| formula | space group | method | result | measured |
|---|---|---|---|---|
| betaII-dilithium manganese silicate | - | PBE+U | a-axis length 6.369 angstrom; b-axis lattice constant 5.426 angstrom; unit-cell parameter c 5.035 angstrom | a = 6.31, b = 5.394, c = 5.019 Å (powder, on the paper's own axes) |
| Zr7Mo | P4/mmm | PET-OMAD-S (machine-learned potential) | elastic constant C44 20.57 GPa; isotropic Poisson ratio (VRH) 0.424; longitudinal acoustic velocity (polycrystalline average) 3.894 km/s; shear sound speed (polycrystalline) 1.411 km/s; Debye temperature from elastic constants 173.5 K | - |